| Compound | Symmetry | System | Functional | Remark | Result | expt. |
|---|---|---|---|---|---|---|
| ordered InGa0.5Al0.5O3 | R3 | - | GW (G0W0 from PBE) | - | calculated band gap 3.7 eV | - |
| ZrTiSi2 | Pmn21 | -2% uniaxial strain along [001] | PBEsol | - | density of states within about 0.2 eV of the Fermi level 0.280 states/eV per atom; energy relative to the unstrained cell 6.030 meV/atom; uniaxial stress, positive in tension -5.793 GPa | - |
| BiSbO4 | P21/c | -3% biaxial strain in the (001) plane | PBE+D3(BJ) | - | hole mass (harmonic mean over directions) 1.572 m_e | - |
| Ca3AsPO8 | R3m | - | LAK | - | mean electron mass 0.50 electron masses | - |
| WSeTe | - | sheet | rev-vdW-DF2 | - | lowest optical phonon at the zone centre (negative if imaginary) 135.4 cm⁻¹ | - |
| GaBNP | P-6m2 | - | PBE+D4 | - | volume 15 Å³ per atom | - |
| CsRbF2 | P4/mmm | - | PBEsol | without LO-TO splitting | top optical phonon 158 cm⁻¹ | - |
| HfZrVN3 (hafnium zirconium vanadium nitride) | P-3m1 | - | PBEsol | - | density of states within about 0.4 eV of the Fermi level 0.513 states/eV per atom; spin polarisation near the Fermi level 18.65 %; largest spin moment on one atom 0.692 μB | - |
| YSc2InN4 (yttrium scandium indium nitride) | I4/mmm | ε = -2.4% along [110], all other strain components zero | PBE | - | mean distance to the nearest neighbour 2.315 Å; shortest distance from Y to its first shell of neighbours 2.315 Å; longest distance from Y to its first shell of neighbours 2.321 Å | - |
| ordered PbSe0.5Te0.5 | R-3m | (0001) plane strained biaxially by -1% | GFN1-xTB (tight binding) | - | lowest optical phonon at the zone centre (negative if imaginary) -43.27 cm⁻¹ | - |
| Ti2P4Te | P-6m2 | - | PBE | doubtful: it includes the strain energy of another functional's geometry | energy of formation 0.0 eV per atom | - |
| ordered Nb0.5Ta0.5C | R-3m | - | PBEsol | - | density 11.26 g/cm³; mean distance to the nearest neighbour 2.217 Å; lattice constant a 3.142 Å; lattice constant c 15.41 Å; mean distance from the Nb site to its 6 nearest neighbours 2.233 Å | - |
| Co-Pt compound Co3Pt2 | C2/m | - | LDA | - | net moment 1.2 μB per atom | - |
| TiPt3SSe7 | Pm | at 4 GPa | PBE | doubtful | density of states within about 0.4 eV of the Fermi level 0.254 states/eV per atom | - |
| 6H-SiC | P63mc | - | r2SCAN | - | lowest optical phonon at the zone centre (negative if imaginary) 147.4 cm⁻¹; mean electronic relative permittivity 6.608; long-wavelength refractive index (mean over directions) 2.571; birefringence (extraordinary less ordinary index) 0.039 | electronic permittivity 6.7 (6H, 300 K), refractive index 2.7 (6H), size of the birefringence 0.043 (6-layer polytype, at 589 nm, Thibault's sodium-light value) |
| A15 Cr3Pt | Pm-3n | started as Pm-3n | r2SCAN | - | calculated band gap 0.0 eV | - |
| ordered Mg0.5Zn0.5O | P3m1 | - | r2SCAN | - | lattice constant a 2.998 Å; lattice constant c 14.65 Å; density 5.314 g/cm³; mean distance to the nearest neighbour 2.110 Å; shortest distance from Zn to its first shell of neighbours 2.128 Å; longest distance from Zn to its first shell of neighbours 2.137 Å | - |
| ordered AlP0.5Sb0.5 | P3m1 | uniaxially strained by -1.5% along [11-20] | PET-OMAD-S+D3(BJ) (machine-learned potential) | - | energy relative to the unstrained cell 1.354 meV/atom; uniaxial stress, positive in tension -1.197 GPa | - |
| Ti4C3N | R-3m | - | PBE | - | volume 10 Å³ per atom | - |
| Ga2NP | R3m | uniaxially strained by -2.4% along [0001] | PBEsol | - | volume 15 Å³ per atom | - |
| GaAlNAs | P3m1 | - | PBEsol | - | density of states within about 0.2 eV of the Fermi level 0.146 states/eV per atom; mean Fermi velocity 4.144 10⁵ m/s | - |
| tetragonal germanium dioxide | - | at 6 GPa | PBEsol | without LO-TO splitting | top optical phonon 849 cm⁻¹ | GeO2 (rutile-type, P42/mnm) at ambient pressure: highest zone-centre phonon 873 cm⁻¹ (300 K, micro-Raman spectroscopy) |
| GeYSbTe4 | - | 2D sheet | PBEsol | - | mean distance to the nearest neighbour 2.930 Å; height between the outermost atoms 11.26 Å; lattice constant a 4.164 Å; mean distance from the Y site to its 6 nearest neighbours 3.041 Å | - |
| cubic strontium titanate | - | - | HSE06 | - | calculated smallest direct gap 3.712 eV | smallest direct gap 3.85 eV (spectroscopic ellipsometry at room temperature) |
| Hf3Si3N8 | C2 | - | PW91 | - | calculated band gap 1.8 eV | - |
| Y3Sc4N7 (yttrium scandium nitride) | C2/m | - | PET-OMat-S+D3(BJ) (machine-learned potential) | - | lowest optical phonon at the zone centre (negative if imaginary) 131.6 cm⁻¹ | - |
| GaAl2PAs2 | P3m1 | uniaxially strained by +0.75% along [0001] | PBE | - | hole mass (harmonic mean over directions) 0.179 m_e; energy relative to the unstrained cell 0.496 meV/atom; uniaxial stress, positive in tension 0.976 GPa | - |
| PbZn2S2Se | P3m1 | - | PBEsol | - | calculated smallest direct gap 0.866 eV | - |
| W2MoO9 | Cmmm | +2% uniaxial strain along [010] | PBE | - | energy relative to the unstrained cell 6.334 meV/atom; uniaxial stress, positive in tension 6.529 GPa | - |
| BiSi2NbO8 | I-4m2 | uniaxially strained by +2.25% along [001] | r2SCAN | - | hole mass (harmonic mean over directions) 0.561 m_e | - |
| CdCoO2 (cadmium cobalt oxide) | Pmc2_1 | in the ferromagnetic phase | PBEsol | doubtful | lattice constant b 5.775 Å | - |
| InGa3Al2N6 (indium gallium aluminum nitride) | Cm | (010) plane strained biaxially by +3% | HSE06@PBE | - | calculated band gap 2.4 eV | - |